At the HSE06 level, rhombohedral lanthanum aluminium oxide (space group R-3c, rhombohedral) shows a volume of 10.8 Å³/atom. Experimentally, it has a volume of 11.05 Å³/atom (diffraction).
At the r2SCAN level, Pt2Ru3 (space group P4/nmm, tetragonal) shows a bulk modulus of 303 GPa.
At the RPBE level, Ru3ErSi2 (space group Imma, orthorhombic) (compare: mixture) (remark: 4f levels left out) shows a volume in RPBE of 16.22 Å³ per atom and a formation energy in RPBE of -0.646 eV per atom.
According to r2SCAN, B2 LuIr (space group Pm-3m) has a density of 16.35 g/cm³, an energy above competing phases of -89 meV/atom, a cohesive energy of 6.69 eV/atom and a states at Fermi level of 0.32 per eV per atom.
According to r2SCAN, Ni12TaTi3 (space group Im-3m, cubic) has a root-mean-square Fermi velocity of 2.40 10⁵ m/s, a plasma frequency along a of 3.00 eV, a plasma frequency along b of 3.00 eV and a plasma frequency along c of 3.00 eV.
At the r2SCAN level, rhodium orthovanadate (RhVO4) (space group Cc, monoclinic) shows a formation energy of -1.84 eV/atom.
At the r2SCAN level, Sn11GdSr4O16 (space group P1, triclinic) shows a formation energy of -1.91 eV/atom.
At the r2SCAN level, a (130)-oriented surface of ZrSc2O4 (space group Cmcm, orthorhombic) shows a work function of 2.80 eV.
According to r2SCAN+U, Al3CuO6 (space group Cm, monoclinic) has a formation energy of -2.62 eV/atom.
According to r2SCAN+rVV10, Al2HgS4 (space group Pc, monoclinic) has a bulk modulus of 43 GPa.
According to r2SCAN+rVV10, the (010) surface of BiGaHf2Ti4O16 (space group P2/c) has a semilocal ionisation energy of 8.34 eV and a semilocal electron affinity of 6.23 eV.
At the HSE06 level, Al6La4SrO16 (space group Pm, monoclinic) shows a computed least direct gap of 5.30 eV.
At the r2SCAN+U level, SnGe2O6 (space group P42/mnm, tetragonal) shows a shear modulus of 126 GPa and a Young's modulus of 320 GPa.
At the r2SCAN level, a (010)-oriented surface of GaCsSe2 (space group C2/c, monoclinic) shows an ionization potential of 4.73 eV.
According to r2SCAN+U, CaNi4O8 (space group R-3m) has a computed least direct gap of 0.63 eV.
At the r2SCAN level, the (100) surface of diamond cubic Si (space group Fd-3m) shows an ionization potential of 5.12 eV. In experiments on the (100) surface of Si (Fd-3m), the ionisation energy is 5.3 eV (diamond, single crystal, (100) face, clean 2x1 reconstructed surface).
At the RPA, on RPBE's structures level, a (0001)-oriented surface of Pt3W (space group P-3m1, trigonal) (sites: 1) shows an adsorption energy of H in the RPA of -0.48 eV, an adsorption energy of OH in the RPA of 1.27 eV and an adsorption energy of H less that of OH in the RPA of -1.75 eV.
At the r2SCAN+rVV10 level, Cd6Te5S (space group P3m1, trigonal) shows a computed least direct gap of 0.75 eV.
According to r2SCAN, AlCo2Ge (space group Pmma, orthorhombic) has a shear modulus of 78 GPa and a Young's modulus of 206 GPa.
At the r2SCAN level, BaSrCa4Ru8Si8 (space group P4/mmm) shows a volume of 19.6 Å³/atom.
At the r2SCAN level, a (01-13)-oriented surface of La2NaS3 (space group P-3m1, trigonal) shows a surface energy of 0.53 J/m2.
According to r2SCAN+rVV10, NaNb4W2Bi (space group P4/nmm) has a formation energy of -0.01 eV/atom.
At the r2SCAN level, Au4Pt7Mg3 (space group Cmmm, orthorhombic) shows a bulk modulus of 177 GPa.
According to G0W0 with spin-orbit coupling, Bi6TiF22 (space group P-1) has a computed band gap of 6.82 eV.